Computed values

When calomel (HgCl) is calculated with DFT-LDA, the mean atomic volume is 25 Å³/atom. Measurements on it find a volume of 27.35 Å³/atom (diffraction).
We ran vdW-DF3-opt2 on cubic Cd$_4$As$_2$Br$_3$ in Pa$\bar{3}$ and found that its mean atomic volume is 28 Å³/atom. Experiment gives it a volume of 27.95 Å³/atom (150 K, diffraction).
We ran DFT-LDA on orthorhombic EuZnGeS$_4$ in Fddd and found that its mean atomic volume is 21 Å³/atom. In experiments on it, the volume is 23.04 Å³/atom (296 K, diffraction).
We ran LAK on bowieite (Rh$_2$S$_3$) and found that its mean atomic volume is 17 Å³/atom. In experiments on it, the volume is 15.54 Å³/atom (diffraction).
We ran revTPSS on BaCrO4 in Pnma and found that its mean atomic volume is 15 Å³/atom. Experiment gives BaCrO4 (Pnma) a volume of 15.38 Å³/atom (diffraction).
When cristobalite-type BPO$_4$ is calculated with PBE0, the mean atomic volume is 11 Å³/atom. Experimentally, it has a volume of 10.38 Å³/atom (diffraction).
When sigma-phase Ta$_2$Al is calculated with r2SCAN0, the mean atomic volume is 17 Å³/atom.
We ran DFT (PBEsol) on L12 FePt3 in Pm-3m and found that its mean atomic volume is 14 Å³/atom. Measurements on FePt3 (Pm-3m) find a volume of 14.42 Å³/atom (diffraction).
We ran AM05 on defect stannite HgIn$_2$Te$_4$ and found that its mean atomic volume is 35 Å³/atom. In the lab, HgIn2Te4 (I-4) shows a volume of 33.81 Å³/atom (diffraction).
We ran HSEsol on β-Ag$_2$MoO$_4$ and found that its mean atomic volume is 14 Å³/atom. Measurements on Ag2MoO4 (Fd-3m) find a volume of 14.45 Å³/atom (298 K, diffraction).
We ran r2SCAN meta-GGA on tetragonal TiRh in P4/mmm and found that its mean atomic volume is 15 Å³/atom. As measured, it has a volume of 14.60 Å³/atom (diffraction).
We ran PET-MAD (a learned potential that was trained on r2SCAN), at its own relaxed structure and not DFT's on C49 ZrSi$_2$ and found that its mean atomic volume is 17 Å³/atom. In experiments on it, the volume is 16.79 Å³/atom (diffraction).
When orthorhombic GdNi in Cmcm is calculated with r2SCAN+rVV10, the mean atomic volume is 20 Å³/atom. Experiment gives GdNi (Cmcm) a volume of 20.62 Å³/atom (diffraction).
We ran HSE06+D3 on monoclinic Na$_2$CdSnS$_4$ in C2 and found that its mean atomic volume is 25 Å³/atom.
When cubic SrB$_6$ in Pm$\bar{3}$m is calculated with DFT (PBE), the mean atomic volume is 11 Å³/atom.
When HoPt3 in Pm-3m is calculated with AM05, the mean atomic volume is 16 Å³/atom. In the lab, it shows a volume of 16.78 Å³/atom (diffraction).
We ran DFT-LDA on cotunnite-type PbBr$_2$ and found that its mean atomic volume is 28 Å³/atom. As measured, it has a volume of 30.34 Å³/atom (diffraction).
We ran rev-vdW-DF2 on HoIr2 in Fd-3m and found that its mean atomic volume is 18 Å³/atom. In the lab, it shows a volume of 17.60 Å³/atom (diffraction).
We ran rVV10 on MnGeAs2 in I-42d and found that its mean atomic volume is 24 Å³/atom.
We ran r2SCAN-L on TaNi3 in P21/m and found that its mean atomic volume is 12 Å³/atom. Measurements on TaNi3 (Pmmn) find a volume of 12.34 Å³/atom (diffraction).
When elpasolite Cs2AgInCl6 is calculated with SCAN, the mean atomic volume is 29 Å³/atom. In the lab, it shows a volume of 28.68 Å³/atom (213 K, diffraction).
We ran r2SCAN meta-GGA on α-NaVO$_3$ and found that its mean atomic volume is 14 Å³/atom. When NaVO3 (Cc) is measured, the volume is 13.74 Å³/atom (diffraction).
When CsCl-type LaAg in Pm$\bar{3}$m is calculated with rev-vdW-DF2, the mean atomic volume is 27 Å³/atom. In the lab, LaAg (Pm-3m) shows a volume of 26.58 Å³/atom (diffraction).
When tetragonal Pb$_4$Ga$_4$GeS$_{12}$ in P$\bar{4}$2$_1$c is calculated with PBE+D3, the mean atomic volume is 23 Å³/atom. Measurements on it find a volume of 23.43 Å³/atom (293 K, diffraction).
When Cs2Cd3Te4 in Ibam is calculated with vdW-DF2, the mean atomic volume is 43 Å³/atom. Experiment gives it a volume of 37.08 Å³/atom (diffraction).
We ran rev-vdW-DF2 on 9R-BaRuO$_3$ and found that its mean atomic volume is 14 Å³/atom. As measured, it has a volume of 13.78 Å³/atom (diffraction).
When cubic Cr$_3$Si in Pm$\bar{3}$n is calculated with B3LYP, the mean atomic volume is 15 Å³/atom. In experiments on Cr3Si (Pm-3n), the volume is 11.81 Å³/atom (diffraction).
We ran vdW-DF3-opt2 on iridarsenite (IrAs$_2$) and found that its mean atomic volume is 18 Å³/atom. Experiment gives it a volume of 17.34 Å³/atom (diffraction).
We ran HSE06 hybrid DFT on tetragonal KAg$_2$SbS$_4$ in I$\bar{4}$2m and found that its mean atomic volume is 26 Å³/atom. In the lab, KAg2SbS4 (I-42m) shows a volume of 25.01 Å³/atom (diffraction).
When full-Heusler Ni$_2$HfSn in Fm$\bar{3}$m is calculated with r2SCAN meta-GGA, the mean atomic volume is 15 Å³/atom. Measurements on it find a volume of 15.19 Å³/atom (diffraction).
When Pd2MnSn in Fm-3m is calculated with BLYP, the mean atomic volume is 18 Å³/atom. As measured, Pd2MnSn (Fm-3m) has a volume of 16.25 Å³/atom (diffraction).
When monoclinic P$_2$Se$_5$ in P2$_1$/c is calculated with AM05, the mean atomic volume is 31 Å³/atom. Measurements on P2Se5 (P21/c) find a volume of 26.97 Å³/atom (295 K, diffraction).